Simulation summary

Q: What does GGA-PBEsol give for BiCu₅ (#12)?
A: The bulk modulus is 116 GPa.

Task: estimate the LAK result for Hf2CB (I41/amd).
Answer: DOS within ~0.2 eV of EF 0.322 states/eV per atom

Task: estimate the GGA-PBEsol result for Pt2IBr3 (P1) (-2% biaxial strain in the (001) plane).
Answer: minimum optical phonon frequency ω_min at the Γ point (imaginary modes negative) 31.41 1/cm

Task: estimate the HSE06 hybrid DFT result for Ba₂Cl₂La₂OS₃ (#6).
Answer: calculated direct band gap 3.369 eV

Task: estimate the r2SCAN meta-GGA result for Be2Zn3CdS4Te2 (P1) (remark: doubtful).
Answer: hole effective mass mh* harmonically averaged over directions 0.502 m0

Task: estimate the mBEEF result for Ni2Li (P-3m1).
Answer: DOS within ~0.4 eV of EF 0.775 states/eV per atom, near-EF spin polarization -63.48 % and largest on-site spin moment 0.660 Bohr magnetons

Q: What does HSE06+BSE give for BeTe (beryllium telluride) (#136)?
A: The n(589 nm) with excitonic effects is 2.897.
In experiments on BeTe (F-43m), the refractive index is 2.65 (at 589 nm).

Q: What does TASK give for AlBa₂BiO₆ (#225)?
A: The calculated direct band gap is 0.962 eV.

Q: What does evGW0@PBEsol give for alpha-cristobalite SiO2 (P41212) (+1% biaxial strain in the (001) plane, other dimensions held)?
A: The calculated direct band gap is 8.970 eV.
Experiment gives unstrained SiO2 (P42/mnm) an optical gap of 8.75 eV (single crystal, 290 K, optical absorption threshold).

Task: estimate the AM05 result for TaNbN2 (Amm2).
Answer: E_form -1.4 eV per atom

Q: What does GGA-PBEsol give for BeSe₂Te₂Zn₃ (#25) (P = 4.5 GPa)?
A: The minimum optical phonon frequency ω_min at the Γ point (imaginary modes negative) is 41.60 1/cm, the average ε∞ is 7.917 and the static refractive index n(0) averaged over directions is 2.814.

Q: What does r2SCAN meta-GGA give for TaRh (P21/m)?
A: The a-axis lattice constant is 2.833 angstrom, the unit-cell edge length b is 4.584 angstrom, the c-axis length is 4.905 angstrom, the mass density is 14.91 g cm⁻³, the average nearest-neighbor distance ⟨dNN⟩ is 2.605 angstrom and the β (conventional cell) is 96.89 degrees.

Task: estimate the optB88-vdW result for Li₂HfCl₆ (lithium hafnium chloride) (#148) (remark: without LO-TO splitting).
Answer: top zone-centre optical mode 329 1/cm

Task: estimate the r2SCAN meta-GGA result for Ga4NAs2Sb (I-4).
Answer: volume 21 Å³/atom

Task: estimate the vdW-DF2 result for HfSiZn₂ (#123).
Answer: basal-plane resistivity scaling figure of merit (ρ0λ) 9.605 10⁻¹⁶ Ω m² and c-axis resistivity–mean free path product 11.23 10⁻¹⁶ Ω m²

Task: estimate the MACE-MPA-0 (machine-learned potential) result for wolframite-type InVO4 (P2/c) (-1.5% biaxial strain in the (001) plane).
Answer: volume 11 Å³/atom
When unstrained InVO4 (Cmcm) is measured, the volume is 13.53 Å³/atom (diffraction).